DFT results

LDA predicts that tetragonal LiCuSc₂Te₄ (I4̄2m) has a volume of 29.8 Å3/atom. PET-OMAD-S (machine-learned potential) predicts that A15 Cr₃Pt has a volume of 12.3 Å3/atom. Experimentally, it has a volume of 13.03 Å³/atom (diffraction). GGA-PBEsol gives monoclinic Cs₃RbBr₈ (Cm) a volume of 43.4 Å3/atom. GGA-PBEsol gives rhombohedral Be₂Mg₂Se₃Te (R3m) (+2% uniaxial strain along [1-100]) a volume of 22.9 Å3/atom. r²SCAN+rVV10 gives SnO2 (P21/c) a volume of 11.7 Å3/atom. In experiments on SnO2 (P42/mnm), the volume is 11.92 Å³/atom (diffraction). r²SCANh gives rhombohedral YSc₅AlN₇ (R3m) (-3% uniaxial strain along [1-100]) a volume of 11.1 Å3/atom. GGA-PBEsol gives tetragonal MgIn₂S₄ (I4̄) a volume of 24.8 Å3/atom. In the lab, MgIn2S4 (Fd-3m) shows a volume of 21.80 Å³/atom (diffraction). HSE06 gives NbAlN2 (P3m1) a volume of 11.9 Å3/atom. SevenNet-l3i5 (machine-learned potential) gives cubic ScAgCd₂ (Fm3̄m) a volume of 20.3 Å3/atom. vdW-DF-C09 predicts that rhombohedral Na₂CaGeCl₆ (R3) (-2.25% biaxial strain in the (0001) plane) has a volume of 24.6 Å3/atom. GGA-PBEsol gives HgZn3S3Te (R3m) a volume of 22.5 Å3/atom. HSE06 gives orthorhombic PtCuPTe₂ (Cmc2₁) a volume of 21.5 Å3/atom. WC predicts that rhombohedral Sb₃Ga₂N₄As (R3m) (remark: doubtful: it relaxed to a cell whose proportions differ from the given one's by over 8%) has a volume of 18.2 Å3/atom. r²SCAN gives monoclinic Sr₂YAgSe₄ (P2/m) (at 8 GPa) a volume of 24.3 Å3/atom. HSE06+D3 gives orthorhombic InGaS₃ (Cmc2₁) (+1.5% biaxial strain in the (010) plane) a volume of 22.9 Å3/atom. HSE06+D3(BJ) gives trigonal Sn₂TiS₃Se₃ (P3m1) a volume of 21.9 Å3/atom. GGA-PBEsol predicts that monoclinic SnPtO₄ (P2/m) has a volume of 11.5 Å3/atom. r²SCAN predicts that Y2PtCu (Amm2) has a volume of 21.9 Å3/atom. PET-MAD-S 1.6 (machine-learned potential) gives tetragonal LuAgF₄ (P4/mmm) a volume of 13.6 Å3/atom. GGA-PBEsol gives tetragonal Tl₂SeI₄ (I4/mmm) a volume of 39.3 Å3/atom. GGA-PBEsol gives rhombohedral MgInGaO₄ (R3m) (-2% biaxial strain in the (0001) plane) a volume of 11.4 Å3/atom. GGA-PBEsol gives orthorhombic MoP (Cmcm) a volume of 13.7 Å3/atom. As measured, MoP (P-6m2) has a volume of 14.35 Å³/atom (diffraction). PET-MAD-S 1.6 (machine-learned potential) gives Mg3Zn2 (P-3m1) a volume of 19.6 Å3/atom. PET-OMat-S (machine-learned potential) gives tetragonal CaHfN₂ (P4/nmm) a volume of 15.9 Å3/atom. r²SCAN gives tetragonal Mg₂Zr₂Al (I4/mmm) a volume of 21.1 Å3/atom. AM05 predicts that LiFeSeS (I212121) (remark: not the ground state; doubtful) has a volume of 19.2 Å3/atom. GGA-PBEsol gives cubic Mg₂PtAg (Fm3̄m) a volume of 16.4 Å3/atom. PET-OMat-S+D3(BJ) (machine-learned potential) predicts that monoclinic BaTeO₃ (P2₁/m) has a volume of 18.9 Å3/atom. As measured, BaTeO3 (P21/m) has a volume of 18.76 Å³/atom (diffraction). vdW-DF3-opt2 predicts that AuGaTeSe (I212121) has a volume of 27.6 Å3/atom. r²SCAN-L predicts that hexagonal ScAl₂ (P6/mmm) has a volume of 17.9 Å3/atom. GGA-PBEsol gives Ti4HfC4 (I4/m) a volume of 11.5 Å3/atom. GFN1-xTB (tight binding) gives trigonal SnSi₂ (P3m1) (+3.6% biaxial strain in the (0001) plane) a volume of 26.5 Å3/atom.